C1 Cu3 Se1 in #47 (+0.5% strain applied along the [100] axis) was studied in PBE+D3(BJ), where its average DOS within approximately ±0.2 eV of the Fermi level equals 0.748 states/eV per atom.
As1 Ba2 O6 V1 in #123 was studied in DFT (r2SCAN) (remark: doubtful), where its average DOS within approximately ±0.2 eV of the Fermi level equals 0.182 states/eV per atom and its degree of spin polarisation around EF equals 57.92 %.
Within vdW-DF-C09, Li2AgIn in F-43m is found to have an average DOS within approximately ±0.2 eV of the Fermi level of 0.318 states/eV per atom and an average Fermi velocity of 10.47 10⁵ m/s.
Within WC, Ge4 Sc1 V1 in #22 is found to have an average DOS within approximately ±0.2 eV of the Fermi level of 0.427 states/eV per atom.
A two-dimensional (2D) nanosheet of Ta1 Te4 W1 was studied in DFT (LDA), where its average DOS within approximately ±0.2 eV of the Fermi level equals 0.671 states/eV per atom.
Within revPBE, rhombohedral double perovskite Ba2LaIrO6 is found to have an average DOS within approximately ±0.2 eV of the Fermi level of 0.376 states/eV per atom, a degree of spin polarisation around EF of -92.95 % and a largest local magnetic moment (spin contribution) of 1.152 μ_B.
Within DFT-PBEsol, ZrN (zirconium nitride) in #194 (ε_biax = -3% in the (0001) plane) is found to have an average DOS within approximately ±0.2 eV of the Fermi level of 0.293 states/eV per atom, a strain energy per atom of 40.64 meV/atom and an average in-plane stress (tensile positive) of -18.67 GPa.
Within DFT-PBE, Hf1 N4 Nb2 Zr1 in #10 (ε_biax = +1.6% in the (001) plane) is found to have an average DOS within approximately ±0.2 eV of the Fermi level of 0.351 states/eV per atom.
Sn3SiGe4 in P-43m (-0.8% biaxial strain in the (001) plane) was studied in DFT-PBEsol, where its average DOS within approximately ±0.2 eV of the Fermi level equals 0.041 states/eV per atom.
Within DFT-PBE, InGa2SbAs2 in P3m1 (remark: doubtful) is found to have an average DOS within approximately ±0.2 eV of the Fermi level of 0.031 states/eV per atom.
Within revPBE, Ag5 Pt1 in #164 is found to have an average DOS within approximately ±0.2 eV of the Fermi level of 0.298 states/eV per atom.
Within DFT (r2SCAN), NiAl3 (nickel trialuminide) in #65 is found to have an average DOS within approximately ±0.2 eV of the Fermi level of 0.375 states/eV per atom.
Within PBE+SOC, face-centered cubic platinum is found to have an average DOS within approximately ±0.2 eV of the Fermi level of 1.648 states/eV per atom and an average Fermi velocity of 3.870 10⁵ m/s.
As1 Nb6 Si1 in #200 (using the V6SiAs cell parameters) was studied in revPBE, where its average DOS within approximately ±0.2 eV of the Fermi level equals 0.804 states/eV per atom.
Within DFT-PBE, Co2MoVSb4 in P-6m2 is found to have an average DOS within approximately ±0.2 eV of the Fermi level of 0.675 states/eV per atom.
Within DFT-PBE, Co3 Cu3 In1 Ni1 in #187 is found to have an average DOS within approximately ±0.2 eV of the Fermi level of 1.000 states/eV per atom, a degree of spin polarisation around EF of -62.56 % and a largest local magnetic moment (spin contribution) of 1.452 μ_B.
Within WC, fluorite-type PtAl2 in Fm-3m is found to have an average DOS within approximately ±0.2 eV of the Fermi level of 0.392 states/eV per atom and an average Fermi velocity of 9.969 10⁵ m/s.
Within DFT-PBE, In6 La1 Sc1 in #123 (remark: doubtful) is found to have an average DOS within approximately ±0.2 eV of the Fermi level of 0.474 states/eV per atom.
Al1 B2 N2 P1 in #44 (ε_biax = -2.4% in the (001) plane) was studied in DFT-PBEsol, where its average DOS within approximately ±0.2 eV of the Fermi level equals 0.110 states/eV per atom, its strain energy per atom equals 15.83 meV/atom and its average in-plane stress (tensile positive) equals -8.489 GPa.
CaCu5-type LaCo5 (pressure: 12 GPa) was studied in DFT (LDA), where its average DOS within approximately ±0.2 eV of the Fermi level equals 1.413 states/eV per atom, its degree of spin polarisation around EF equals -78.11 % and its largest local magnetic moment (spin contribution) equals 1.417 μ_B. Measurements on LaCo5 (P6/mmm) at ambient pressure find an ordered moment of 1.6 μB (for Co, 293 K, time-of-flight neutron powder diffraction).
AuCuSnBi in Pmm2 was studied in DFT-PBEsol, where its average DOS within approximately ±0.2 eV of the Fermi level equals 0.412 states/eV per atom.
Within DFT-PBE, Ti2PbC MAX phase (ε_biax = -0.75% in the (0001) plane) is found to have an average DOS within approximately ±0.2 eV of the Fermi level of 0.513 states/eV per atom.
Hf1 N3 Ti1 Zr1 in #156 was studied in DFT (LDA), where its average DOS within approximately ±0.2 eV of the Fermi level equals 0.337 states/eV per atom.
Within DFT (r2SCAN), As2 Ba1 Cu2 in #139 is found to have an average DOS within approximately ±0.2 eV of the Fermi level of 0.441 states/eV per atom.